DFT results

When ScGaN2 (Amm2) is calculated with PBEsol (remark: without LO-TO splitting), the top optical phonon is 673 cm-1. When CsAuPbTe2 (Cmme) (on the lattice of CsAuCdTe2) is calculated with SevenNet-0 (machine-learned potential) (remark: without LO-TO splitting), the top optical phonon is 164 cm-1. When TiIrRuGe (I-4m2) (on the lattice of TiIrCoGe) is calculated with PET-OMat-S (machine-learned potential) (remark: without LO-TO splitting), the top optical phonon is 292 cm-1. We ran r²SCAN+D3(BJ) on PdPtSn2S8 (P-1) (+2.4% biaxial strain in the (100) plane) (remark: without LO-TO splitting) and found that its top optical phonon is 336 cm-1. We ran PBEsol on LiScNiGe (F-43m) (remark: without LO-TO splitting) and found that its top optical phonon is 435 cm-1. When H2HgNCl (Pmma) is calculated with HSE06+D3 (remark: without LO-TO splitting), the top optical phonon is 3404 cm-1. When Y2NBi (P4/nmm) is calculated with HSE06 (remark: without LO-TO splitting), the top optical phonon is 509 cm-1. When AgAlO2 (silver aluminum oxide) (Pna2_1) (-2.4% biaxial strain in the (001) plane) is calculated with PBEsol (remark: without LO-TO splitting), the top optical phonon is 849 cm-1. In experiments on unstrained AgAlO2 (3-layer polytype, R-3m), the highest zone-centre phonon is 711 cm⁻¹ (powder, Raman). We ran optB88-vdW on TiPtS2Se2 (P3m1) (-3% uniaxial strain along [1-100]) (remark: without LO-TO splitting) and found that its top optical phonon is 336 cm-1. We ran r²SCAN on Sr4S2BrCl3 (Cm) (remark: without LO-TO splitting) and found that its top optical phonon is 233 cm-1. We ran rVV10 on La2S2BrI (Pmm2) (remark: doubtful: it relaxed to a cell whose proportions differ from the given one's by over 8%; without LO-TO splitting) and found that its top optical phonon is 259 cm-1. We ran PBEsol on BaSrAu2P2 (P-3m1) (on the lattice of BaSrAg2P2) (remark: without LO-TO splitting) and found that its top optical phonon is 201 cm-1.